First-principles data

* CsLuO2 [I-42d]: HSE06, on the structure from r2SCAN, of the electrons alone, at long wavelengths refractive index n (HSE06) 1.731, Δn (HSE06) 0.026
* Na$_3$TaO$_4$ (sodium orthotantalate) [C2/m]: HSE06, on the structure from r2SCAN, of the electrons alone, at long wavelengths refractive index n (HSE06) 1.606, Δn (HSE06) 0.063
* PON (phosphorus oxynitride) [Pnma]: HSE06, on the structure from PBEsol, of the electrons alone, at long wavelengths refractive index n (HSE06) 1.624, Δn (HSE06) 0.228
* LuBi(PO$_4$)$_2$ [P3$_2$21]: HSE06, on the structure from r2SCAN, of the electrons alone, at long wavelengths refractive index n (HSE06) 1.754, Δn (HSE06) 0.076
* Cd(HCO2)2 [Imm2]: HSE06, on the structure from r2SCAN, of the electrons alone, at long wavelengths refractive index n (HSE06) 1.565, Δn (HSE06) 0.234
* Li4Al3Si3O12Cl [P-43n]: HSE06, on the structure from r2SCAN+rVV10, of the electrons alone, at long wavelengths refractive index n (HSE06) 1.524, Δn (HSE06) 0.000
* CsLiWO$_4$ (caesium lithium tungstate) [I$\bar{4}$]: HSE06, on the structure from r2SCAN, of the electrons alone, at long wavelengths refractive index n (HSE06) 1.553, Δn (HSE06) 0.001
* ScTaS4 [P2]: HSE06, on the structure from r2SCAN+rVV10, of the electrons alone, at long wavelengths refractive index n (HSE06) 2.790, Δn (HSE06) 0.685
* Mg(ClO$_2$)$_2$ (magnesium chlorite) [P$\bar{1}$]: HSE06, on the structure from r2SCAN+rVV10, of the electrons alone, at long wavelengths refractive index n (HSE06) 1.666, Δn (HSE06) 0.305
* AuSiP [R3m]: HSE06, on the structure from r2SCAN+rVV10, of the electrons alone, at long wavelengths refractive index n (HSE06) 3.382, Δn (HSE06) 0.056
* Tl2SiF6 [Fm-3m]: HSE06, on the structure from r2SCAN, of the electrons alone, at long wavelengths refractive index n (HSE06) 1.570, Δn (HSE06) 0.000; vs lab value: refractive index = 1.546 (powder, at 589 nm, grain immersion in white light)
* LiRaF$_3$ [Pm$\bar{3}$m]: HSE06, on the structure from r2SCAN, of the electrons alone, at long wavelengths refractive index n (HSE06) 1.578, Δn (HSE06) 0.000
* LiBaF3 [Pm-3m]: HSE06, on the structure from r2SCAN, of the electrons alone refractive index n (HSE06) 1.561, Δn (HSE06) 0.000; vs lab value: refractive index = 1.544 (powder, at 589 nm, grain immersion)
* BeAl$_2$O$_4$ (beryllium aluminum oxide) [R32]: HSE06, on the structure from r2SCAN, of the electrons alone refractive index n (HSE06) 1.488, Δn (HSE06) 0.036; vs lab value: BeAl2O4 (chrysoberyl, Pnma): refractive index = 1.75 (at 589 nm, single value), size of the birefringence = 0.009 (single crystal, at 589 nm)
* SnP$_2$O$_7$ (tin(IV) pyrophosphate) [R$\bar{3}$]: HSE06, on the structure from r2SCAN+rVV10, of the electrons alone, at long wavelengths refractive index n (HSE06) 1.589, Δn (HSE06) 0.002
* Na$_3$PO$_4$ (tribasic sodium phosphate) [Pnma]: HSE06, on the structure from r2SCAN, of the electrons alone, at long wavelengths refractive index n (HSE06) 1.481, Δn (HSE06) 0.005; vs lab value: Na3PO4 (P-421c): refractive index = 1.493 (at 589 nm, least principal value)